{"compound": "In3Al2GaP6", "space_group": "C2/m", "method": "HISS", "theoretical band gap [eV]": 0.00}
{"compound": "ordered TiTa2.5Nb0.5", "space_group": "I4/mmm", "method": "PBEsol", "theoretical band gap [eV]": 0.00}
{"compound": "In4BAs3Sb2", "space_group": "Cm", "method": "HSE06", "theoretical band gap [eV]": 0.00}
{"compound": "Rb2HfCl2I4", "space_group": "C2/m", "system": "under uniaxial strain of +1% in the [100] direction, other dimensions fixed", "method": "LAK", "theoretical band gap [eV]": 2.81}
{"compound": "Li4TiSnO6", "space_group": "C2/m", "method": "HSE06", "theoretical band gap [eV]": 4.22}
{"compound": "Sc2NiIr", "space_group": "Cmmm", "method": "HSE06", "theoretical band gap [eV]": 0.00}
{"compound": "Sr2ScLaIr", "space_group": "P4/mmm", "method": "PBEsol", "theoretical band gap [eV]": 0.00}
{"compound": "Na3TaSSe3", "space_group": "R3m", "method": "HSE06", "theoretical band gap [eV]": 3.71}
{"compound": "TiAg", "space_group": "Pmma", "system": "+1.2% biaxial strain in the (010) plane", "method": "HSE06", "theoretical band gap [eV]": 0.00}
{"compound": "BaMgAg2Zn", "space_group": "Imm2", "method": "LDA (VWN)", "theoretical band gap [eV]": 0.00}
{"compound": "Cu2Al3", "space_group": "P-3m1", "method": "HSE06", "theoretical band gap [eV]": 0.00}
{"compound": "RhIn2", "space_group": "Cmc21", "method": "HSE06", "theoretical band gap [eV]": 0.00}
{"compound": "Ag2AlAsS4", "space_group": "P1", "method": "r2SCAN", "theoretical band gap [eV]": 1.37}
{"compound": "L12 NbRu3", "space_group": "Pm-3m", "method": "MS1", "theoretical band gap [eV]": 0.00, "measured": "NbRu3 (phase not stated): band gap = 0 eV (a metal, no gap)"}
{"compound": "bcc molybdenum", "system": "(111) plane strained biaxially by +0.8%", "method": "revTPSS", "theoretical band gap [eV]": 0.00, "measured": "unstrained Mo (Im-3m): band gap = 0 eV (a metal, no gap)"}
{"compound": "SrAg2GaIn", "space_group": "Imm2", "method": "PBEsol", "theoretical band gap [eV]": 0.00}
{"compound": "10H-carborundum", "space_group": "P3m1", "method": "HSE06", "theoretical band gap [eV]": 2.93, "measured": "SiC (phase not stated): band gap = 2.3 eV (298 K, one of two polymorphs)"}
{"compound": "KSrHgAs", "space_group": "F-43m", "method": "WC", "theoretical band gap [eV]": 0.76}
{"compound": "ordered Mg0.5Zn0.5S0.75Se0.25", "space_group": "P3m1", "system": "in the unit cell of Cd2Zn2S3Se", "method": "HSE12", "theoretical band gap [eV]": 3.31}
{"compound": "Co3PtN", "space_group": "Pm-3m", "system": "-1% biaxial strain in the (001) plane", "method": "LDA", "theoretical band gap [eV]": 0.00}
{"compound": "niobium(II) oxide", "space_group": "Pm-3m", "system": "-0.5% strain applied along the [111] axis", "method": "r2SCAN", "theoretical band gap [eV]": 0.00, "measured": "unstrained NbO (Pm-3m): band gap = 0 eV (a metal, no gap)"}
{"compound": "Rh2PtNiAl4", "space_group": "R-3m", "system": "shear strain of +4.5% between the [1-100] and [0001] directions", "method": "HSE06", "theoretical band gap [eV]": 0.00}
{"compound": "ordered CdS0.6Se0.4", "space_group": "I-4m2", "system": "+1% strain applied along the [001] axis", "method": "HSE06", "theoretical band gap [eV]": 1.72}
{"compound": "Sn2TiSe4Te2", "space_group": "C2/m", "system": "at p = 3 GPa", "method": "HISS", "theoretical band gap [eV]": 0.00}